Computed values

| formula | symmetry | case | functional | result | lab value |
|---|---|---|---|---|---|
| Cd2SnO4 (cadmium orthostannate) | Pbam, No. 55 | - | DFT-r2SCAN | mean atomic volume 12.7 Å³ per atom | volume 12.51 Å³/atom (diffraction) |
| anti-Ruddlesden-Popper Sr4Sb2O | I4/mmm, No. 139 | - | DFT-r2SCAN | electron DOS mass 0.32 m0; smallest principal value of the conduction-band effective mass tensor 0.20 m0; maximum directional electron effective mass 0.89 m0; energy of the next band above the CBM at the same k-point, relative to the CBM 0.48 eV; hole density-of-states effective mass 1.04 m0; minimum eigenvalue of the hole effective-mass tensor 0.37 m0 | - |
| intermetallic KNa2Li2Bi4 | Cm, No. 8 | - | r2SCAN+rVV10, for the best-conducting or the mean polarisation | lowest plasmon energy (best-conducting or mean polarization) 12.30 eV | - |
| intermetallic Rh5Zn2Ga37 | P422, No. 89 | wavelength: 633, thickness: 10 | DFT-r2SCAN | average C_abs/V of a small sphere in water (λ = 400–700 nm) 9.3 μm² per μm³; average C_abs/V of a small sphere in water (λ = 700–1350 nm) 2.7 μm² per μm³; ⟨ε2^inter⟩ (λ = 800–2500 nm) 81.1 | - |
| Hf2ClF7 | Pm, No. 6 | - | rev-vdW-DF2 | density 5.39 g/cm^3; energy relative to competing phases 84 meV atom⁻¹ | - |
| intermetallic LuMgNiAl3 | Cmcm, No. 63 | - | DFT-r2SCAN | E_f -0.49 eV per atom | - |
| Ba2Pd4Sb2S | P-3m1, No. 164 | wavelength: 633, thickness: 10 | PBEsol, for the best-conducting or the mean polarisation | lowest plasmon energy (best-conducting or mean polarization) 10.91 eV | - |
| CaAl2O4 (monocalcium aluminate) | C2, No. 5 | - | DFT-r2SCAN | E_f -3.29 eV per atom | CaAl2O4 (P21/c): formation enthalpy -2323 kJ/mol (298 K) |
| hafnium tungsten rhenium germanide (Hf3W2ReGe3) | Amm2, No. 38 | - | r2SCAN with the coupling to phonons | Sommerfeld constant γ from r2SCAN 39.43 mJ/(mol K²) | - |
| rhombohedral double perovskite Ba2BiSbO6 | - | - | DFT-r2SCAN | mean atomic volume 15.7 Å³ per atom | volume 15.66 Å³/atom (diffraction) |
| barium osmium boride (BaOs2B2) | I4/mmm, No. 139 | wavelength: 633, thickness: 10 | DFT-PBEsol | b* component in CIE L*a*b* color space 0.00; C* value in CIELAB colour space 1; planar-surface αs 60 %; daylight transmittance at a film thickness of 10 nm 41 %; bandwidth of hyperbolic dispersion 0.68 eV; difference in reflectivity between polarization directions at a wavelength of 633 nm 8 points | - |
| silver vanadium oxide (Ag4VO4) | I-4, No. 82 | - | r2SCAN+rVV10 | density 6.97 g/cm^3; energy relative to competing phases 40 meV atom⁻¹; E_coh per atom 4.32 eV per atom; electronic density of states at the Fermi level N(EF) 0.14 per eV per atom | - |
| barium ruthenium mercury germanide (BaRuHgGe) | P4/nmm, No. 129 | - | DFT-PBEsol | net magnetization 0.00 μ_B/atom | - |
| MoAsP | Cmc21, No. 36 | - | r2SCAN, quasi-harmonic to first order | r2SCAN-calculated average linear thermal expansivity at T = 300 K 6.4 ×10⁻⁶ K⁻¹; mean linear CTE (300–1000 K, r2SCAN) 7.1 ×10⁻⁶ K⁻¹; average Grüneisen parameter at 300 K (r2SCAN) 1.38 | - |
| CsBS2 | R-3c, No. 167 | - | DFT-r2SCAN | E_f -1.04 eV per atom | - |
| K2Li2TiSe4 | C222 | - | DFT-r2SCAN | net magnetization 0.00 μ_B/atom | - |